[rev-vdW-DF2] anatase (TiO2), ε_[001] = -2.4%, uniaxial: cell volume per atom = 11.4 Å³ per atom; vs observed: unstrained TiO2 (I41/amd): volume = 12.01 Å³/atom (diffraction)
[GGA-PBEsol] zinc-blende SrO (space group F-43m): cell volume per atom = 21.3 Å³ per atom; vs observed: SrO (Fm-3m): volume = 17.18 Å³/atom (diffraction)
[GGA-PBEsol] ZnSiO3 (space group C2/m), ε_[010] = -1.5%, uniaxial: m_e* = 0.34 m_e
[GGA-PBE] Ni: cell volume per atom = 10.9 Å³ per atom; vs observed: volume = 10.94 Å³/atom (diffraction)
[r²SCAN] ZrMoSi (space group P-62m): cell volume per atom = 16.8 Å³ per atom
[r²SCAN] CaCo2O4 (space group Pnma), +1% uniaxial deformation along [100], cell otherwise fixed: m_e* = 1.91 m_e
[GGA-PBEsol] BaSrIrO4 (space group I4mm), -3% (001) biaxial strain (remark: doubtful): strain-induced change in total energy = 31.05 meV atom⁻¹
[LAK] Fe4Co3Pd (space group P4/mmm): total magnetic moment per atom = 2.21 μB per atom